Simulation summary

compound & space group & measured & method & volume [Å3/atom] \\
\hline
Co₂Rb₆O₇ & P2₁/c, No. 14 & - & r2SCAN+U & 20.3 \\
Au8Sn3 & R-3c & - & DFT (r2SCAN) & 19.6 \\
SbSeI & Pnma, No. 62 & volume 31.15 Å³/atom (diffraction) & r2SCAN+rVV10 & 32.0 \\
Pb₉Mg₃Ba & C2/m, No. 12 & - & DFT (r2SCAN) & 30.2 \\